Computed values

cubic calcium manganate | DFT (PBEsol) | net spin moment: 0.00 μ_B/atom
SnTe5, sheet | DFT (PBEsol) | vacuum work function: 4.91 eV
InGaSe₂ (#187) | SevenNet-l3i5+D3(BJ) (machine-learned potential) | incompressibility: 31 GPa
PbSi₄CGe₄ (#44), +2% biaxial strain in the (001) plane | DFT (PBE) | mean atomic volume: 21.7 Å³/atom
W₂Si₃Ge (#38), +1.6% biaxial strain in the (001) plane | r2SCAN meta-GGA | mean atomic volume: 14.2 Å³/atom
Nb₂Mo₂S₇Se (#156) | PBE+D3(BJ) | mean atomic volume: 18.2 Å³/atom
inverse perovskite Ti₃AlN, +1.5% uniaxial strain along [110] | HSE06 hybrid DFT | computed VBM–CBM gap: 0.00 eV
HfGeO4 (Cmmm) | HSE06@PBE | computed VBM–CBM gap: 3.22 eV
HfTi₃O₈ (#115) | DFT (PBE) | E_form: -3.05 eV atom⁻¹
LiWO₃ (#221) | DFT (PBEsol) | E_form: -2.11 eV atom⁻¹
ThV₂H₂ (#191) | r2SCAN meta-GGA | density of states N(E) averaged over approximately EF ± 0.2 eV: 0.852 states/eV per atom
antimony triselenide (#62), +1% biaxial strain in the (100) plane | PBE+D3(BJ) | mean atomic volume: 26.7 Å³/atom; vs observed: unstrained Sb2Se3 (Pnma): volume = 26.92 Å³/atom (diffraction)
SnPbGe₂P₂As₂ (#8) | DFT (PBE) | computed VBM–CBM gap: 0.00 eV
Ba₂TiMnO₆ (#123) | DFT (PBE) (remark: not the ground state) | largest local magnetic moment (spin contribution): 2.622 μ_B
Zn₃SO₂ (#36), +1% biaxial strain in the (001) plane | DFT (PBE) | mean atomic volume: 14.8 Å³/atom
Zn2STe (R3m) | DFT (PBE) | incompressibility: 53 GPa